DFT results

Compound & Symmetry & Case & Functional & Remark & Result & observed \\
\hline
La$_3$LuAg$_4$O$_4$ & No. 107 & - & MACE-MPA-0 (machine-learned potential) & doubtful: the cell and its end members may not have kept one structure & energy of mixing from LaAgO and LuAgO in the P4/nmm structure 11.96 meV/atom & - \\
W4SeTe7 & Cm & -0.8% uniaxial strain along [001] & hybrid DFT (HSE06) & - & calculated band gap 1.21 eV & - \\
MnPtH6 & R-3 & - & DFT (PBEsol) & - & elastic constant C44 17.43 GPa; highest zone-centre vibration of the computed cell 2023 cm⁻¹; largest spin moment on one atom 3.658 μB; Poisson's ratio (Hill average) 0.300; longitudinal speed of sound in a polycrystal 3.111 km/s; transverse speed of sound in a polycrystal 1.663 km/s & - \\
SrAl$_2$Ge$_2$O$_8$ & No. 147 & - & hybrid DFT (HSE06) & - & calculated band gap 5.75 eV & - \\
Ga$_7$AlAs$_7$Bi & No. 160 & - & SCAN+rVV10 & doubtful: it includes the strain energy of another functional's geometry & energy of formation -0.31 eV per atom & - \\
beta-GaS & - & -1.5% uniaxial strain along [0001] & DFT-LDA & - & volume 20.4 Å³ per atom & unstrained GaS (P63/mmc): volume 21.57 Å³/atom (diffraction) \\
GeGa$_2$Te$_4$ & No. 166 & - & DFT-LDA & - & lowest optical phonon at the zone centre (negative if imaginary) -38.57 cm⁻¹ & - \\
In3Al2AsSb4 & R3m & -1% biaxial strain in the (0001) plane & SevenNet-l3i5 (machine-learned potential) & - & lowest optical phonon at the zone centre (negative if imaginary) 22.76 cm⁻¹ & - \\
InAl$_3$As$_4$ & No. 121 & on the lattice of InAl3P4 & DD-RSH-CAM & - & calculated smallest direct gap 2.065 eV & - \\
Ta$_2$SiB & No. 194 & - & N12 & - & energy of formation -0.76 eV per atom & - \\
Cs$_2$NaSbBr$_6$ & No. 225 & - & SevenNet-0 (machine-learned potential) & - & volume 38.7 Å³ per atom & - \\
TaWNb$_4$ & No. 65 & - & DFT (r2SCAN) & - & elastic Debye temperature 237.4 K & - \\
SiGe$_8$C & No. 160 & - & SCAN+rVV10 & - & energy of formation 0.28 eV per atom & - \\
HfMnCoGe & No. 216 & - & PET-OMat-S (machine-learned potential) & - & longitudinal speed of sound in a polycrystal 5.368 km/s; transverse speed of sound in a polycrystal 2.885 km/s; elastic Debye temperature 402.6 K & - \\
Mg2SnSiO6 & R3 & - & DFT-LDA & - & hole mass (harmonic mean over directions) 2.030 m_e; shear modulus (Hill average) 103.1 GPa; Young's modulus (Hill average) 259.9 GPa; highest zone-centre vibration of the computed cell 711.2 cm⁻¹; energy of mixing from MgSiO3 and MgSnO3 in the R-3 structure 29.02 meV/atom; Poisson's ratio (Hill average) 0.260 & - \\
vulcanite CuTe & No. 59 & +3% biaxial strain in the (001) plane & HSE06+D3(BJ) & - & volume 21.1 Å³ per atom & unstrained CuTe (Pmmn): volume 21.37 Å³/atom (diffraction) \\
KN$_3$ & No. 166 & - & MS1 & - & hole mass (harmonic mean over directions) 2.401 m_e & - \\
BeCd3S2Te2 & Fmm2 & - & DFT (PBEsol) & - & energy of formation -0.51 eV per atom & - \\
RbAgTiF6 & P312 & on the lattice of KAgTiF6 & DFT (r2SCAN) & - & lowest optical phonon at the zone centre (negative if imaginary) -55.07 cm⁻¹; mean electronic relative permittivity 2.294; long-wavelength refractive index (mean over directions) 1.515; birefringence (extraordinary less ordinary index) -0.100 & - \\
Ti$_2$Ge & No. 129 & - & hybrid DFT (HSE06) & - & density of states within about 0.2 eV of the Fermi level 0.639 states/eV per atom & - \\
LiPbN & No. 186 & - & DD-r²SCANH & - & calculated smallest direct gap 2.062 eV & - \\
cubic MgO$_2$ & - & - & DFT (r2SCAN) & - & lowest optical phonon at the zone centre (negative if imaginary) 228.0 cm⁻¹; mean lattice thermal conductivity at 300 K 39.75 W/(m K); mean lattice thermal conductivity at 300 K with a single isotope of each element 42.29 W/(m K) & - \\
NbVF6 & I4/mmm & - & hybrid DFT (HSE06) & doubtful & calculated band gap 2.21 eV & - \\
Ti$_2$Ta$_3$ & No. 166 & - & hybrid DFT (HSE06) & - & density of states within about 0.2 eV of the Fermi level 1.303 states/eV per atom & - \\